Within HSE, Cd₃ZnSTe₃ [R3m] is found to have a calculated band gap of 1.15 eV.
Mg6Ir2Cu [P-3m1] was studied in HSE, where its atomic volume equals 16.5 A^3/atom.
Ga₃Al₂N₄P [R3m] (ε_biax = -0.5% in the (10-10) plane) was studied in r²SCAN, where its density of electronic states g(E) within roughly 0.2 eV on either side of the Fermi level equals 0.061 states/eV per atom, its strain-induced change in total energy equals 0.618 meV per atom and its average in-plane stress (tensile positive) equals -1.646 GPa.
beta-beryllium oxide was studied in GGA-PBEsol, where its directionally averaged long-wavelength refractive index equals 1.745 and its birefringence (ne − no) equals -0.016. When BeO (bromellite, P63mc) is measured, the size of the birefringence is 0.015 (at 589 nm). When BeO (hexagonal, P63mc) is measured, the refractive index is 1.72 (at 589 nm).
Within r²SCAN, CoPt₂Fe₂ [I4mm] is found to have an atomic volume of 13.3 A^3/atom.
Within MACE-MPA-0 (machine-learned potential), B-niobium pentoxide [C2/c] is found to have an atomic volume of 12.8 A^3/atom. Experimentally, it has a volume of 11.91 Å³/atom (diffraction).
Ga4AlSb5 [I-4] was studied in mTASK, where its electron effective mass m* equals 0.06 m0.
Bi₂AsS [R-3m] was studied in GGA-PBEsol (remark: without LO-TO splitting), where its highest-frequency Γ mode without LO–TO splitting equals 174 cm^-1.